At the HSE06 hybrid DFT level, Pb<sub>2</sub>VO<sub>8</sub>Se<sub>2</sub>Cl [P2<sub>1</sub>] (on the r2SCAN structure) shows a computed band-gap energy of 2.49 eV. In the lab, Pb2VO8Se2Cl (monoclinic) shows a band gap of 2.41 eV.

At the AM05 level, cubic scandia [Ia-3] shows a computed band-gap energy of 3.87 eV. Measurements on Sc2O3 (Ia-3) find a band gap of 6.0 eV (approximate).

At the r2SCAN0 level, KVO3 [Pbcm] shows a computed band-gap energy of 5.88 eV. When it is measured, the band gap is 3.1 eV (powder, 295 K, diffuse reflectance).

At the r2SCAN+rVV10 level, CuSr<sub>2</sub>O<sub>2</sub>Br<sub>2</sub> [I4/mmm] shows a computed band-gap energy of 0.57 eV.

At the G₀W₀@HSE06 level, Tl4PbTe3 [I4/mcm] (on the r2SCAN+rVV10 structure) shows a computed band-gap energy of 0.60 eV. In experiments on it, the band gap is 0.19 eV (tetragonal, single crystal, ellipsometry / UV-vis diffuse reflectance).

At the HSE06 with spin-orbit coupling level, ceria (CeO2) [Fm-3m] (on the r2SCAN structure) shows a computed band-gap energy of 3.47 eV. In the lab, it shows a band gap of 3.2 eV (fluorite, single crystal, UV-visible absorption).

According to HSE06 with spin-orbit coupling, In<sub>2</sub>Li<sub>2</sub>SiSe<sub>6</sub> [Cc] (on the r2SCAN+rVV10 structure) has a computed band-gap energy of 2.40 eV. Experiment gives it an optical gap of 2.54 eV (at an unstated temperature).

At the r2SCAN meta-GGA level, beta-Ag2Te [P21/c] shows a computed band-gap energy of 0.00 eV. Experiment gives it a band gap of 0.06 eV (bulk).

According to HSE06 hybrid DFT, Ce<sub>15</sub>B<sub>8</sub>N<sub>25</sub> [R-3c] (on the r2SCAN structure) has a computed band-gap energy of 0.00 eV.

According to HISS, Ga2Sn2S5 [Pna21] (on the r2SCAN structure) has a computed band-gap energy of 2.57 eV. In experiments on Ga2Sn2S5 (orthorhombic), the band gap is 2.02 eV.

According to SCAN, zircon-type dysprosium vanadate (remark: 4f levels left out) has a computed band-gap energy of 3.34 eV. When it is measured, the band gap is 3.65 eV (powder, diffuse reflectance).

At the evGW0 level, CsScSe<sub>2</sub>O<sub>6</sub> [Pnma] (on the r2SCAN structure) shows a computed band-gap energy of 7.62 eV. Experiment gives CsScSe2O6 (Pnma) an optical gap of 5.2 eV (298 K, UV-vis diffuse reflectance).